Simulation summary

Within r2SCAN+rVV10, L12 PtNi₃ (#221) (remark: doubtful: the cells may be in different spin or electronic states, so their differences needn't come from the stated change) is found to have a density of states within about 0.4 eV of the Fermi energy of 1.125 states/eV per atom, a spin polarization ratio near the Fermi energy of -72.12 % and a maximum site-projected spin moment of 0.892 Bohr magnetons.

The (1 0 0) facet of In₂AlPAs₂ (#119) (4.2 Å thin film) was studied in DFT (PBEsol), where its surface energy per unit area equals 0.56 J/m^2.

Within HSE06 hybrid DFT, a (001) surface slab of ZrIr₂Si (about 10 Å thick, orientation given in the ordered crystal's axes, with nickel in place of the outermost iridium) is found to have a calculated E_gap of 0.00 eV.

Within r2SCAN meta-GGA, the (1 0 0) facet of Sc₆GeTe₅ (#12) (10.0 Å thin film) is found to have a workfunction of 3.39 eV.

A (101̄0) surface slab of SrLa₂Cu₆ (~13 Å thick ({11-20} of the parent hexagonal lattice), outermost Cu replaced by Ag) was studied in HSE06 hybrid DFT, where its density of states within about 0.2 eV of the Fermi energy equals 0.601 states/eV per atom.

Within r2SCAN+D3(BJ)-ATM, Pt3Pd2Zn4 (P-3m1) is found to have a ΔH_f of -0.53 eV/atom.

La₂Co₂BC₃ (#1) was studied in r2SCAN meta-GGA, where its average B nearest-neighbor distance equals 1.479 Å.

Within r2SCAN meta-GGA, the neutral point defect V_Ti in Ti₂NbAl₉ (#71) (36-atom cell, μ_i = μ_i(pure element)) is found to have a defect formation enthalpy ΔH_f of 2.68 eV.

Within MS-PBEl, an ultrathin sheet of ZrPtSSe₃ (#8) (2-layer) is found to have a calculated E_gap of 0.59 eV.

The (0 0 1) facet of CaGa₂Sn (#62) (11.3 Å thin film) was studied in AM05, where its workfunction equals 3.77 eV.

Ni5Au (Cmmm) was studied in DFT (PBEsol), where its unit cell dimension a equals 3.590 Å, its b-axis length equals 10.72 Å, its lattice constant c equals 3.591 Å, its density equals 11.79 g/cm3, its mean NN distance equals 2.463 Å and its average nearest-neighbor distance around Au (CN = 12) equals 2.571 Å.

ScHfN₂ (#166) was studied in HSE12s, where its calculated E_gap equals 0.00 eV.

Within DFT (PBEsol), Pd6Cu5Ge (Immm) is found to have a density of states within about 0.4 eV of the Fermi energy of 0.292 states/eV per atom.

The (1 1 0) facet of CaNbRh₂ (#123) (11.1 Å thin film) was studied in r2SCAN+D3(BJ), where its workfunction equals 3.52 eV.

NaLa2NbO6 (R3) was studied in mBEEF, where its calculated largest gap near E_F equals 4.169 eV and its calculated E_gap (HOMO-LUMO) equals 4.169 eV.

The (112̄0) facet of ZnInPS (#160) (4.0 Å thin film) was studied in HISS, where its calculated E_g^dir equals 3.450 eV.

Within r2SCAN+D4, the neutral point defect V_Hg (site 3 of 3) in CdHg₅S₆ (#1) (24-atom cell, μ_i = μ_i(pure element)) is found to have a defect formation enthalpy ΔH_f of 2.74 eV.

ordered KAuSe₁.₇₅S₀.₂₅ (#44) was studied in DFT (PBEsol), where its volume equals 26.7 Å³/atom.

The (112̄0) facet of RuIrPd (#156) (8.1 Å thin film) was studied in DFT (PBEsol), where its density of states within about 0.2 eV of the Fermi energy equals 1.331 states/eV per atom.

As measured, SrNb2O6 (P21/c) has a band gap of 4.18 eV (powder, UV-vis diffuse reflectance absorption edge). Within B1WC, SrNb₂O₆ (#162) is found to have a calculated E_gap of 5.29 eV.

The (0 1 0) facet of FeBi₂HfO₆ (#14) (6.0 Å thin film) was studied in AM05 (remark: doubtful: it includes the strain energy of another functional's geometry), where its surface energy per unit area equals 0.71 J/m^2.

The neutral point defect v_V in Na₂NiVF₇ (#74) (44-atom supercell) was studied in HSE06 hybrid DFT (remark: not the ground state), where its calculated largest gap near E_F equals 2.344 eV, its calculated E_gap (HOMO-LUMO) equals 2.344 eV and its maximum site-projected spin moment equals 1.768 Bohr magnetons.

Within r2SCAN meta-GGA, the point defect As_Te in Y₄GeBi₂Te (#10) (1 of 4 replaced) is found to have a density of states within about 0.4 eV of the Fermi energy of 0.199 states/eV per atom.

Co2CuPtNi3 (P-1) was studied in EAM (force field), where its bulk modulus B equals 186 GPa.

An ultrathin sheet of SnPtS₃Se (#8) (2-layer) was studied in rVV10, where its cleavage energy E_cl equals 0.43 J/m^2.

Within DFT (PBEsol), UNi3Pt2 (Imm2) is found to have an average nearest-neighbor distance around Ni (CN = 6) of 2.587 Å.

TiAl₆ (#12) was studied in HSEsol, where its density of states within about 0.2 eV of the Fermi energy equals 0.513 states/eV per atom.

Within MACE-MPA-0 (machine-learned potential), TaIr₅ (#65) is found to have a bulk modulus B of 372 GPa.

Within vdW-DF2, the neutral point defect V_Ag (site 2 of 2) in Ag₃CuI₄ (#121) (32-atom cell, μ_i = μ_i(pure element)) is found to have a defect formation enthalpy ΔH_f of 0.42 eV.

The (1 0 0) facet of CaNiSiGe₂ (#107) (4.2 Å thin film) was studied in vdW-DF-cx, where its density of states within about 0.2 eV of the Fermi energy equals 0.679 states/eV per atom.

La₄PSe₂S (#139) was studied in HSE06 hybrid DFT, where its density of states within about 0.4 eV of the Fermi energy equals 0.382 states/eV per atom, its isotropic shear modulus μ (Hill approximation) equals 43.88 GPa, its VRH-averaged elastic modulus E equals 110.9 GPa, its single-crystal elastic constant C11 equals 192.4 GPa, its single-crystal elastic constant C12 equals 23.80 GPa and its single-crystal elastic constant C13 equals 21.76 GPa.

The (1 1 0) facet of ZrAuZn₂ (#216) (6.8 Å thin film) was studied in r2SCAN meta-GGA, where its density of states within about 0.2 eV of the Fermi energy equals 0.586 states/eV per atom.